Simulation summary

According to PBEsol, CoO<sub>4</sub>Sb (I-4m2, #119) (-1.6% biaxial strain in the (100) plane) (remark: doubtful) has a maximum spin magnetic moment on a single atom of 0.900 Bohr magnetons. At the PBEsol level, AgIn<sub>3</sub> (I4/mmm, #139) (-1% biaxial strain in the (001) plane) shows a volume of 22.1 Å3/atom. According to MACE-MPA-0 (machine-learned potential), potassium niobate (Pm-3m, #221) has an energy difference ΔE with respect to the R3m phase of 12.55 meV per atom. At the LDA level, GaIn<sub>3</sub>SSe<sub>3</sub> (P3m1, #156) shows a calculated E<sub>g</sub> (direct) of 0.230 eV. At the rSCAN level, wurtzite HgS (P63mc) shows a volume of 26.3 Å3/atom. In experiments on HgS (F-43m), the volume is 25.05 Å³/atom (diffraction). At the rev-vdW-DF2 level, ordered MoSe<sub>1.5</sub>Te<sub>0.5</sub> (P3m1, #156) shows a CBM effective mass of 0.55 m_0. At the PBEsol+U level, GaGdMg (P-62m, #189) (remark: doubtful) shows a near-Fermi-level density of states (DOS, window half-width ≈ 0.2 eV) of 0.296 states/eV per atom and a spin polarisation in the vicinity of the Fermi level of 20.12 %. According to PBE+U, CuMnO<sub>4</sub>Ta (P4<sub>3</sub>22, #95) has a cell parameter a of 6.384 angstrom and a c lattice constant of 9.177 angstrom.